Calculated properties

According to GGA-PBEsol, orthorhombic intermetallic HfCoCuAl (space group Pmm2) has a volume of 14.1 Å³/atom. According to MACE-MPA-0 (machine-learned potential), tetragonal In4AsPSb2 (space group I-4) has a volume of 31.7 Å³/atom. At the r²SCAN level, tetragonal Cd4SSe2Te (space group P4mm) shows a volume of 24.0 Å³/atom. At the GGA-PBEsol level, RhPt2 (space group P-3m1) shows a volume of 14.5 Å³/atom. At the HSE level, monoclinic indium gallium aluminum antimonide InGaAl2Sb4 (space group Cm) shows a volume of 30.6 Å³/atom. When CaAl2O4 (P21/c) is measured, the volume is 12.73 Å³/atom (diffraction). At the vdW-DF level, monoclinic monocalcium aluminate (CaAl2O4) (space group P2_1/m) shows a volume of 11.0 Å³/atom. At the MACE-MPA-0 (machine-learned potential) level, Ga2SbBi (space group P-4m2) shows a volume of 31.2 Å³/atom. At the GGA-PBEsol level, PbSiGe4 (space group Cc) shows a volume of 24.7 Å³/atom. At the HSE03 level, rhombohedral intermetallic FeIr4 (space group R-3m) shows a volume of 13.8 Å³/atom. According to mBEEF, In2B2PSbAs2 (space group Pm) has a volume of 20.6 Å³/atom. At the HISS level, monoclinic Fr6H2BrCl3 (space group Cm) (biaxially strained by +3% in the (100) plane) shows a volume of 43.9 Å³/atom. According to GGA-PBEsol, orthorhombic hafnium molybdenum germanide HfMoGe2 (space group Imm2) has a volume of 17.8 Å³/atom. According to r²SCAN, Ba2IrO4 (space group I4/mmm) (-1.5% uniaxial strain along [110]) has a volume of 15.3 Å³/atom. In experiments on Ca2SnO4 (Pbam), the volume is 13.02 Å³/atom (diffraction). According to vdW-DF-cx, orthorhombic calcium orthostannate (Ca2SnO4) (space group Pbam) has a volume of 13.2 Å³/atom. According to HSE, tetragonal rubidium vanadium fluoride Rb2VF4 (space group I4/mmm) has a volume of 17.5 Å³/atom. According to BEEF-vdW, rhombohedral Sc2GeS4 (space group R-3m) has a volume of 24.8 Å³/atom. Measurements on unstrained Ir (Fm-3m) find a volume of 14.15 Å³/atom (diffraction). According to GFN1-xTB (tight binding), hcp iridium (space group P6_3/mmc) (biaxially strained by +3.6% in the (11-20) plane) (remark: doubtful) has a volume of 15.9 Å³/atom. According to GGA-PBEsol, orthorhombic AgPSnS4 (space group Imma) has a volume of 20.6 Å³/atom. At the GGA-PBEsol level, rhombohedral intermetallic Ni2PtAg3Bi6 (space group R-3) shows a volume of 22.6 Å³/atom. At the HISS level, TaNi (space group P4/nmm) (+1.5% biaxial strain in the (001) plane) shows a volume of 14.3 Å³/atom. At the MACE-MPA-0 (machine-learned potential) level, tetragonal magnesium silver indium sulfide Mg2AgInS4 (space group I-42m) shows a volume of 24.2 Å³/atom. According to SOGGA, trigonal europium manganese arsenide EuMn2As2 (space group P-3m1) (remark: not the ground state) has a volume of 18.2 Å³/atom. At the r²SCAN+rVV10 level, Sn2AsPS6 (space group R3) shows a volume of 24.9 Å³/atom. At the OFR2 level, orthorhombic hafnium vanadium titanium nitride HfVTi2N4 (space group Pmm2) shows a volume of 9.7 Å³/atom. At the GGA-PBEsol level, tetragonal Cd3Hg2SeTe4 (space group I-4m2) shows a volume of 33.1 Å³/atom. At the LDA level, monoclinic potassium cadmium bromide K2CdBr4 (space group C2/m) (remark: doubtful: it relaxed to a cell whose proportions differ from the given one's by over 8%) shows a volume of 28.9 Å³/atom. According to MACE-MPA-0 (machine-learned potential), Mg9CdIn2 (space group P-3m1) has a volume of 22.5 Å³/atom. At the mBEEF level, CsCl-type CaPd (space group Pm-3m) shows a volume of 22.4 Å³/atom. In the lab, TiO2 (P21/c) shows a volume of 8.68 Å³/atom (diffraction). According to r²SCAN, baddeleyite-type TiO2 (space group P21/c) has a volume of 9.7 Å³/atom. According to SOGGA, trigonal Hg2Zn4SeTe5 (space group P3m1) has a volume of 28.8 Å³/atom. At the r²SCAN level, Rh7Co (space group Fm-3m) (remark: not the ground state) shows a volume of 13.5 Å³/atom. According to HSE, V3Mo3Ni2 (space group R32) (remark: doubtful: the cell isn't fully relaxed) has a volume of 13.4 Å³/atom.